Computed values

## AgMg2GaS4 (space group Pmn21)
hybrid DFT (HSE06) results
computed smallest direct band-gap energy E_g,dir: 3.46 eV

## tetragonal LaBiOS2
hybrid DFT (HSE06) results
computed smallest direct band-gap energy E_g,dir: 1.24 eV
computed band gap in the presence of spin-orbit coupling: 0.67 eV
observed: band gap 1.1 eV (layered BiS2-type, ceramic, 300 K, ultraviolet photoemission), band gap 1.0 eV (tetragonal layered, CeOBiS2 type, powder, diffuse reflectance)

## orthorhombic CsYHgS3 (space group Cmcm)
HSE06+D3 results
computed smallest direct band-gap energy E_g,dir: 3.12 eV
computed band gap in the presence of spin-orbit coupling: 3.10 eV
volumetric mass density: 5.31 g/cc
energy above the convex hull of competing phases: 10 meV per atom

## trigonal Ca4Bi2O9 (space group P-3c1)
hybrid DFT (HSE06) results
computed smallest direct band-gap energy E_g,dir: 3.21 eV
computed band gap in the presence of spin-orbit coupling: 3.18 eV

## monoclinic GaCrO3 (space group C2/c)
r2SCAN+U results
computed smallest direct band-gap energy E_g,dir: 3.20 eV
computed band gap in the presence of spin-orbit coupling: 3.11 eV

## trigonal AlGeO3 (space group P-31m)
DFT (r2SCAN) results
computed smallest direct band-gap energy E_g,dir: 4.02 eV

## BiAlO3 (space group Pcca)
hybrid DFT (HSE06) results
computed smallest direct band-gap energy E_g,dir: 3.56 eV
volumetric mass density: 7.05 g/cc
observed: BiAlO3 (perovskite, R3c): density 8.201 g/cm³ (from unit-cell volume)

## trigonal BaSnTeO6 (space group P312)
hybrid DFT (HSE06) results
computed smallest direct band-gap energy E_g,dir: 4.74 eV
computed band gap in the presence of spin-orbit coupling: 4.65 eV
volumetric mass density: 5.58 g/cc
energy above the convex hull of competing phases: -41 meV per atom